DFT results

SrGeN$_2$ (I$\bar{4}$2d) / HSE / computed minimum direct energy gap 3.91 eV / computed fundamental gap including spin–orbit effects 3.91 eV
C$_9$H$_7$AgBF$_4$N$_7$ (P2$_1$/m) / HSE / computed minimum direct energy gap 3.24 eV / computed fundamental gap including spin–orbit effects 3.16 eV
SbAsP$_2$ (Cm) / HSE / computed minimum direct energy gap 0.49 eV / computed fundamental gap including spin–orbit effects 0.41 eV / computed smallest same-k valence-to-conduction gap with SOC 0.48 eV
CsAgTeS$_3$ (P2$_1$/c) / HSE / computed minimum direct energy gap 2.79 eV / computed fundamental gap including spin–orbit effects 2.76 eV / computed smallest same-k valence-to-conduction gap with SOC 2.76 eV; vs measured: CsAgTeS3 (β-KAgTeS3 type): band gap 2.4 eV
RbCuNpS$_3$ (Cmcm) / HSE / computed minimum direct energy gap 2.02 eV
K3NdSm2O6 (C2/m) / HSE (remark: 4f levels left out) / computed minimum direct energy gap 5.32 eV
spinel MgRh2O4 (Fd-3m) / HSE / computed minimum direct energy gap 3.10 eV / computed fundamental gap including spin–orbit effects 3.10 eV
C$_{13}$H$_{19}$NO$_3$ (P$\bar{1}$) / r2SCAN+rVV10 / computed minimum direct energy gap 3.40 eV
CsAuI6 (P-1) / HSE / computed minimum direct energy gap 1.69 eV / computed fundamental gap including spin–orbit effects 1.28 eV / computed smallest same-k valence-to-conduction gap with SOC 1.57 eV
CuAu-ordered InGaSb$_2$ / HSE / computed minimum direct energy gap 0.40 eV / computed fundamental gap including spin–orbit effects 0.14 eV / computed smallest same-k valence-to-conduction gap with SOC 0.14 eV; vs measured: Ga0.5In0.5Sb (alloy, F-43m): band gap 0.34 eV
Hg$_4$SiS$_6$ (Cc) / HSE / computed minimum direct energy gap 1.30 eV / computed fundamental gap including spin–orbit effects 1.27 eV / computed smallest same-k valence-to-conduction gap with SOC 1.29 eV
HgZr2I4 (C2/m) / HSE / computed minimum direct energy gap 0.81 eV / computed fundamental gap including spin–orbit effects 0.69 eV / computed smallest same-k valence-to-conduction gap with SOC 0.80 eV
AgZnNi$_2$F$_8$ (C2/m) / r2SCAN+U / computed minimum direct energy gap 0.78 eV
Pb$_2$AcUS$_6$ (R3) / HSE / computed minimum direct energy gap 2.18 eV
SrAg2F11 (I4/mcm) / r²SCAN / computed minimum direct energy gap 0.86 eV
sodium tetrahydroxocuprate(II) (Na2Cu(OH)4) (Pna2_1) / r2SCAN+U / computed minimum direct energy gap 3.34 eV
MoO3 (P-1) / HSE / computed minimum direct energy gap 2.91 eV / computed fundamental gap including spin–orbit effects 2.91 eV; vs measured: MoO3 (orthorhombic alpha-MoO3, Pnma): smallest direct gap 3.2 eV (nanostructure, diffuse reflectance spectroscopy), band gap 3.2 eV
KRaPS$_4$ (Pnma) / r2SCAN+rVV10 / computed minimum direct energy gap 2.65 eV / computed fundamental gap including spin–orbit effects 2.65 eV
Cs$_2$Pb$_2$S$_3$ (P2$_1$/c) / HSE / computed minimum direct energy gap 2.23 eV / computed fundamental gap including spin–orbit effects 1.34 eV / computed smallest same-k valence-to-conduction gap with SOC 2.00 eV
C$_{14}$H$_{16}$NiO$_2$P$_2$Se$_4$ (P$\bar{1}$) / HSE / computed minimum direct energy gap 3.02 eV / computed fundamental gap including spin–orbit effects 2.89 eV
Ba$_2$InRuO$_6$ (Fm$\bar{3}$m) / HSE / computed minimum direct energy gap 2.71 eV
BaYNiSe$_3$ (Cmcm) / HSE / computed minimum direct energy gap 1.24 eV
GaMo$_4$Se$_8$ (Imm2) / HSE / computed minimum direct energy gap 0.90 eV
FeAsP (Pmn2$_1$) / HSE / computed minimum direct energy gap 1.72 eV / computed fundamental gap including spin–orbit effects 1.35 eV
Fe4O2(O3)(AsO4)3(O2)2 (Cmm2) / HSE / computed minimum direct energy gap 2.75 eV
MgP (P4$_2$/mnm) / HSE / computed minimum direct energy gap 2.10 eV / computed fundamental gap including spin–orbit effects 1.34 eV
RbTlAu$_2$S$_2$ (Amm2) / HSE / computed minimum direct energy gap 1.89 eV / computed fundamental gap including spin–orbit effects 1.68 eV / computed smallest same-k valence-to-conduction gap with SOC 1.70 eV
Pr$_2$MgIrO$_6$ (P2$_1$/c) / HSE (remark: 4f levels left out) / computed minimum direct energy gap 1.42 eV
anatase (TiO$_2$) / HSE / computed minimum direct energy gap 3.99 eV / computed fundamental gap including spin–orbit effects 3.64 eV; vs measured: smallest direct gap 3.5 eV (anatase), band gap 3.2 eV (anatase, bulk value)
La$_2$AgAlTe$_5$ (Cmc2$_1$) / HSE / computed minimum direct energy gap 1.38 eV / computed fundamental gap including spin–orbit effects 1.15 eV / computed smallest same-k valence-to-conduction gap with SOC 1.27 eV
CsKCl$_2$ (R$\bar{3}$m) / HSE / computed minimum direct energy gap 6.33 eV / computed fundamental gap including spin–orbit effects 6.29 eV
LaAuN (I4/mmm) / HSE / computed minimum direct energy gap 0.63 eV / computed fundamental gap including spin–orbit effects 0.49 eV / computed smallest same-k valence-to-conduction gap with SOC 0.57 eV